DFT results

| Formula | Symmetry | Case | Theory | Remark | Result | lab value |
|---|---|---|---|---|---|---|
| BP | - | free-standing 2D crystal | HSE06@PBE | - | calculated band-gap energy 1.37 eV | - |
| In₂GaAlO₆ | P6̄m2, No. 187 | sheared by +3% between the [0001] and [112̄0] axes | HSE06@PBE | - | calculated minimum direct band gap 3.440 eV | - |
| Au3Ga | Pm-3m | - | PBEsol | - | K0 148 GPa | - |
| NbCu | P6₃/mmc, No. 194 | - | MACE-MPA-0 (machine-learned potential) | - | heat of formation 0.60 eV/atom | - |
| GeSiO₄ | P4̄2₁m, No. 113 | using the SnSiO₄ cell parameters | PBE | without LO-TO splitting | maximum zone-center phonon frequency (no LO-TO splitting) 699 cm^-1 | - |
| Hf3TiO8 | Cmmm | - | PBE | - | conduction-band effective mass 1.46 m₀ | - |
| SrAu₂ | P6/mmm, No. 191 | -1.5% biaxial strain parallel to (0001) | PET-OMAD-S (machine-learned potential) | - | average volume per atom 24.2 Å^3/atom | unstrained SrAu2 (Imma): volume 24.15 Å³/atom (diffraction) |
| FeSbTe₄ | P2/m, No. 10 | sheared by +1.8% between the [010] and [001] axes | PBE | - | density of states within about 0.2 eV of the Fermi energy 0.565 states/eV per atom | - |
| anatase TiO₂ | I4₁/amd, No. 141 | -2% biaxial strain parallel to (001) | PET-MAD-S 1.6+D3(BJ) (machine-learned potential) | - | energy relative to the unstrained structure 8.211 meV per atom; ⟨σ∥⟩ (tension positive) -5.757 GPa | - |
| Cd₄Hg₂SSe₅ | P3m1, No. 156 | - | Stillinger-Weber (force field) | without LO-TO splitting | maximum zone-center phonon frequency (no LO-TO splitting) 352 cm^-1 | - |
| HfZr₂N₃ | P3̄m1, No. 164 | -1% biaxial strain parallel to (0001) | PBEsol | - | density of states within about 0.2 eV of the Fermi energy 0.296 states/eV per atom; energy relative to the unstrained structure 3.559 meV per atom; ⟨σ∥⟩ (tension positive) -4.902 GPa | - |
| Mo₄S₇Se | R3m, No. 160 | - | PBE | - | mass density 5.047 g cm⁻³; mean distance to the closest neighbouring atom 2.423 Å; a-axis length 6.896 Å; c-axis lattice parameter 16.47 Å; mean distance between the molybdenum site and the 6 closest atoms 2.459 Å | - |
| Cu4Mn4PAs3 | Amm2 | -1% biaxial strain in the (001) plane | PBEsol | not the ground state; doubtful | ⟨σ∥⟩ (tension positive) -1.041 GPa | - |
| InGa3SeS3 | P3m1 | +1.6% biaxial strain in the (0001) plane | PET-OMAD-S+D3(BJ) (machine-learned potential) | without LO-TO splitting | maximum zone-center phonon frequency (no LO-TO splitting) 333 cm^-1 | - |
| Pd7Al2Ga2 | P-6m2 | - | MACE-MPA-0 (machine-learned potential) | - | K0 130 GPa | - |
| WMoO6 | P4/nmm | +1% biaxial strain in the (110) plane | PET-MAD-S 1.6 (machine-learned potential) | without LO-TO splitting | maximum zone-center phonon frequency (no LO-TO splitting) 1029 cm^-1 | - |
| BaB₆ | Pm3̄m, No. 221 | -1.2% biaxial strain parallel to (110) | PBE+D3(BJ) | without LO-TO splitting | maximum zone-center phonon frequency (no LO-TO splitting) 1151 cm^-1 | - |
| LuAlO₃ | P6₃/mmc, No. 194 | - | revPBE | - | calculated minimum direct band gap 3.685 eV | - |
| Hf3CN2 | C2/m | - | r2SCAN | - | heat of formation -1.78 eV/atom | - |
| willemite-II Si₃N₄ | I4̄3d, No. 220 | - | HSE06@PBE | - | calculated band-gap energy 5.55 eV | Si3N4 (amorphous): band gap 5.0 eV (approximate value) |
| NbTaCSi | R3m, No. 160 | at 5 GPa | PBEsol | - | density of states within about 0.2 eV of the Fermi energy 0.661 states/eV per atom; ⟨vF⟩ 5.138 10⁵ m/s | - |
| Lu2In2AlGaN6 | Pm | - | r2SCAN | - | calculated minimum direct band gap 2.001 eV | - |
| ZnLa₂TiO₆ | R3̄, No. 148 | - | SevenNet-l3i5 (machine-learned potential) | - | average volume per atom 12.6 Å^3/atom | ZnLa2TiO6 (P21/c): volume 12.33 Å³/atom (diffraction) |
| Co6PdNi | Pm | - | PBEsol | - | calculated band-gap energy 0.00 eV | - |
| CoNiAl₂ | Pm, No. 6 | - | PBE | - | density of states within about 0.2 eV of the Fermi energy 0.636 states/eV per atom; spin polarisation near the Fermi level -13.89 %; maximum spin magnetic moment on a single atom 0.518 μ_B | - |
| Eu₅CuPb₃ | P6₃/mcm, No. 193 | - | PBE+U | - | maximum spin magnetic moment on a single atom 6.760 μ_B | - |
| SnO | - | sheet | LDA | - | CBM depth below vacuum 2.75 eV | - |
| CoCu | Pmmn, No. 59 | - | TPSS | doubtful | ⟨vF⟩ 3.156 10⁵ m/s | - |
| K₂TaNbO₆ | R3m, No. 160 | - | LDA | doubtful | calculated band-gap energy 2.13 eV | KTa0.5Nb0.5O3 (alloy): band gap 3.6 eV |
| W₇Co | Im3̄m, No. 229 | - | LAK | doubtful | heat of formation 0.10 eV/atom | - |
| Cd₂SSe | R3m, No. 160 | +1% biaxial strain parallel to (0001) | HSE06@PBE | - | calculated band-gap energy 1.55 eV | - |
| Ti₈N₅ | P4̄m2, No. 115 | -1.5% biaxial strain parallel to (100) | r2SCAN | - | c-axis lattice parameter 8.465 Å; mass density 5.070 g cm⁻³; mean distance to the closest neighbouring atom 2.033 Å; min. N–1NN distance 1.984 Å; first-shell N bond distance (max.) 2.170 Å; relative change in the (100) interplanar spacing 1.485 % | - |